| compound | symmetry | case | theory | remark | result | experiment |
|---|---|---|---|---|---|---|
| PtPdGeSi | Pmc2$_1$, No. 26 | - | GGA-PBE | - | cell length a 3.632 Å; b lattice parameter 6.162 Å; unit cell dimension c 5.730 Å; mass density 10.42 g/cm^3; mean distance to the closest neighbouring atom 2.457 Å; separation of the closest pair of atoms 2.402 Å | - |
| MnCo | Pm-3m | Pt substituting for Co, 1 in 16 | r²SCAN | - | cell length a 2.863 Å; average distance from the impurity site to the 8 nearest atoms 2.552 Å; volume change per atom 2.127 % | - |
| ZnHg$_2$S$_2$Se | P3m1, No. 156 | - | PET-OMat-S (machine-learned potential) | - | cell volume per atom 26 Å³/atom | - |
| ordered Mg$_{0.5}$Zn$_{0.5}$S$_{0.25}$Se$_{0.75}$ | P3m1, No. 156 | P-for-S substitution (PS), 1 in 4 | PBEsol+D3(BJ) | doubtful: the moment doesn't fit the electron count, so bands are partly filled on this k-mesh | total spin magnetic moment of the cell 0.757 μB; maximum local spin moment 0.166 μB | - |
| Co$_2$FeAl | P4/mmm, No. 123 | (110) facet, 8.1 Å film | GGA-PBE | - | density of states within about 0.2 eV of the Fermi energy 0.626 states/eV per atom; DOS spin polarization near E$_F$ -33.83 %; maximum local spin moment 2.840 μB | - |
| ordered W$_{0.5}$Mo$_{0.5}$SSe | Cm, No. 8 | atomically thin sheet, 2 layers | LDA (VWN) | - | hole conductivity effective mass (directional harmonic mean) 1.368 m0 | - |
| TiWAl$_6$ | P4/mmm, No. 123 | - | AM05 | - | density of states within about 0.4 eV of the Fermi energy 0.366 states/eV per atom | - |
| TiMoSi$_2$ | Pmn2$_1$, No. 31 | Zr-for-Ti substitution (ZrTi), 12.5% Zr | DFT-LDA | - | density of states within about 0.4 eV of the Fermi energy 0.582 states/eV per atom | - |
| sphalerite-type CdTe | - | neutral Te self-interstitial (Te$_{i}$), 32-atom cell, Cd-rich | r2SCAN+D3(BJ) | doubtful: it includes the strain energy of another functional's geometry | formation enthalpy 2.5 eV | - |
| ordered GeTe$_{0.5}$Se$_{0.5}$ | - | atomically thin sheet | PET-MAD-S 1.6 (machine-learned potential) | doubtful: it relaxed to a cell whose proportions differ from the given one's by over 8% | formation enthalpy 0.0 eV per atom | - |
| orthorhombic BaCl$_2$ | - | (010) facet, 7.0 Å film | PBE0@PBE | - | computed minimum direct energy gap 7.288 eV | - |
| GeSSe | P$\bar{3}$m1, No. 164 | - | DFT-LDA | - | density of states within about 0.4 eV of the Fermi energy 0.203 states/eV per atom | - |
| Zr$_2$CN | R$\bar{3}$m, No. 166 | Se-for-N substitution (SeN), 1 in 7 | GGA-PBE | - | density of states within about 0.4 eV of the Fermi energy 0.268 states/eV per atom | - |
| ordered PbSn$_2$S$_{1.5}$Se$_{1.5}$ | Pm, No. 6 | Cl-for-Se substitution (ClSe) (site 1 of 3), 1 in 6 | GGA-PBE | - | computed gap between the highest occupied and lowest unoccupied levels 0.000 eV | - |
| W$_3$Ag$_2$ | Fmmm, No. 69 | (010) facet, 8.9 Å film | MACE-MPA-0 (machine-learned potential) | - | surface energy σ 1.9 J/m^2 | - |
| epsilon-ZrH$_2$ | I4/mmm, No. 139 | N-for-H substitution (NH), 1 in 32 | DFT-LDA | doubtful: it includes the strain energy of another functional's geometry | substitutional energy -1.8 eV | - |
| Mg2AsI | R3m | (11-20) surface, 4.4 Å film | GGA-PBE | - | mean distance to the closest neighbouring atom 2.583 Å; height difference between the highest and lowest nuclei in the film 3.039 Å; separation of the closest pair of atoms 2.488 Å | - |
| Hf$_4$N$_3$ | R3m, No. 160 | (11$\bar{2}$0) facet, 4.8 Å film | GGA-PBE | - | E$_{vac}$ − E$_F$ 3.5 eV | - |
| Bi$_3$SbO$_2$S$_4$ | - | atomically thin sheet | GGA-PBEsol | - | mixing energy relative to isostructural Sb$_2$OS$_2$ and Bi$_2$OS$_2$ sheets -17.98 meV per atom | - |
| Ni$_2$TlS$_2$ | I4/mmm, No. 139 | (101) facet, 3.6 Å film | r²SCAN | - | density of states within about 0.2 eV of the Fermi energy 0.619 states/eV per atom | - |
| stishovite (SiO$_2$) | - | neutral vacant O site (VO), 24-atom cell, O-rich | GGA-PBEsol | - | formation enthalpy 6.5 eV | - |
| NbW | Cmme, No. 67 | (010) facet, 4.6 Å film | DFT-LDA | - | computed band gap 0.0 eV | - |
| ordered Mg$_{0.5}$Zn$_{0.5}$Se | R3m, No. 160 | (11$\bar{2}$0) facet, 8.2 Å film | HSE06@PBE | - | computed band gap 3.2 eV | - |
| α-SnS | Pnma | - | r2SCAN+rVV10 | - | computed widest gap in the density of states around E$_F$ 0.997 eV; computed gap between the highest occupied and lowest unoccupied levels 0.997 eV | band gap = 1.07 eV (orthorhombic, ceramic) |